Volume: calculated and measured

### Sr3V2O8 (R-3m)
| source | value | notes |
|---|---|---|
| r2SCAN+D3(BJ)-ATM | 13.91 Å³/atom | calculated |
| PBE0 | 14.09 Å³/atom | calculated |
| r²SCAN | 14.06 Å³/atom | calculated |
| LDA | 13.34 Å³/atom | calculated |
| GGA-PBEsol | 13.81 Å³/atom | calculated |
| HSE06 | 14.18 Å³/atom | calculated |
| PET-OMat-S (machine-learned potential) | 14.73 Å³/atom | calculated |
| GGA-PBE | 14.5 Å³/atom | calculated |
| expt. | 14.10 Å³/atom | diffraction |

### Gd2SiO4Te (Pbcm)
| source | value | notes |
|---|---|---|
| r²SCAN | 15.21 Å³/atom | calculated |
| expt. | 15.05 Å³/atom | 153 K, diffraction |

### CaLu2O4 (Pnma)
| source | value | notes |
|---|---|---|
| HSE06 | 13.28 Å³/atom | calculated |
| GGA-PBEsol | 12.92 Å³/atom | calculated |
| r2SCAN+rVV10 | 12.96 Å³/atom | calculated |
| r2SCAN0 | 13.08 Å³/atom | calculated |
| r²SCAN | 13.13 Å³/atom | calculated |
| expt. | 13.29 Å³/atom | diffraction |

### MgSO4 (Cmcm)
| source | value | notes |
|---|---|---|
| HSE06 | 11.2 Å³/atom | calculated |
| CHGNet 0.3.0 (machine-learned potential) | 11.41 Å³/atom | calculated |
| r2SCAN0 | 10.84 Å³/atom | calculated |
| MACE-MPA-0 (machine-learned potential) | 11.48 Å³/atom | calculated |
| GGA-PBEsol | 11.15 Å³/atom | calculated |
| LDA | 10.59 Å³/atom | calculated |
| r²SCAN | 11.03 Å³/atom | calculated |
| GGA-PBE | 11.48 Å³/atom | calculated |
| expt. | 11.03 Å³/atom | 300 K, diffraction |
| expt. | 10.96 Å³/atom | 4 K, diffraction |

### BaCu2O2 (I41/amd)
| source | value | notes |
|---|---|---|
| PBE0 | 16.62 Å³/atom | calculated |
| PBEsol+U | 15.9 Å³/atom | calculated |
| r2SCAN+rVV10 | 16.19 Å³/atom | calculated |
| LDA | 15.52 Å³/atom | calculated |
| GGA-PBE | 16.98 Å³/atom | calculated |
| HSEsol | 16 Å³/atom | calculated |
| r²SCAN | 16.47 Å³/atom | calculated |
| TM | 16.1 Å³/atom | calculated |
| expt. | 16.48 Å³/atom | diffraction |

### RbAg5S3 (P-62c)
| source | value | notes |
|---|---|---|
| r²SCAN | 23.59 Å³/atom | calculated |
| expt. | 22.70 Å³/atom | 296 K, diffraction |

### NaCl-type ThSb
| source | value | notes |
|---|---|---|
| MACE-MPA-0 (machine-learned potential) | 32.37 Å³/atom | calculated |
| GGA-PBE | 32.31 Å³/atom | calculated |
| r2SCAN+rVV10 | 32.01 Å³/atom | calculated |
| GGA-PBEsol | 31.17 Å³/atom | calculated |
| r²SCAN | 32.39 Å³/atom | calculated |
| expt. | 31.52 Å³/atom | diffraction |

### C6H6FeN3O2S (P-1)
| source | value | notes |
|---|---|---|
| r2SCAN+rVV10 | 10.84 Å³/atom | calculated |
| expt. | 11.46 Å³/atom | 273 K, diffraction |

### MnP-type NiSi (Pnma)
| source | value | notes |
|---|---|---|
| HSE06 | 11.8 Å³/atom | calculated |
| LDA | 11.51 Å³/atom | calculated |
| GGA-PBE | 12.22 Å³/atom | calculated |
| AM05 | 11.73 Å³/atom | calculated |
| WC | 11.92 Å³/atom | calculated |
| PBE0 | 11.76 Å³/atom | calculated |
| GGA-PBEsol | 11.81 Å³/atom | calculated |
| r2SCAN+rVV10 | 11.81 Å³/atom | calculated |
| expt. | 12.09 Å³/atom | diffraction |
| expt. | 12.15 Å³/atom | diffraction |
| expt. | 12.10 Å³/atom | diffraction |

### L12 LaPd3
| source | value | notes |
|---|---|---|
| MACE-MPA-0 (machine-learned potential) | 19.2 Å³/atom | calculated |
| LDA | 17.44 Å³/atom | calculated |
| HSE06 | 18.54 Å³/atom | calculated |
| r²SCAN | 18.54 Å³/atom | calculated |
| PBE0 | 18.56 Å³/atom | calculated |
| GGA-PBEsol | 17.88 Å³/atom | calculated |
| MACE-MPA-0 (a learned potential that was trained on PBE), at its own relaxed structure and not DFT's | 19.2 Å³/atom | calculated |
| PBE+D3 | 18.07 Å³/atom | calculated |
| expt. | 18.85 Å³/atom | diffraction |
| expt. | 18.98 Å³/atom | diffraction |
| expt. | 18.89 Å³/atom | diffraction |

### Ca2AsI (R-3m)
| source | value | notes |
|---|---|---|
| HSEsol | 30.15 Å³/atom | calculated |
| HSE06+D3 | 29.15 Å³/atom | calculated |
| HSE06 | 31.26 Å³/atom | calculated |
| PET-OMAD-S (machine-learned potential) | 29.78 Å³/atom | calculated |
| GGA-PBE | 31.44 Å³/atom | calculated |
| r²SCAN | 31.02 Å³/atom | calculated |
| LDA | 28.57 Å³/atom | calculated |
| GGA-PBEsol | 29.89 Å³/atom | calculated |
| expt. | 31.10 Å³/atom | diffraction |

### (C4H6O2N2)(C4H4O4) (P-1)
| source | value | notes |
|---|---|---|
| r2SCAN+rVV10 | 8.63 Å³/atom | calculated |
| expt. | 9.12 Å³/atom | 90 K, diffraction |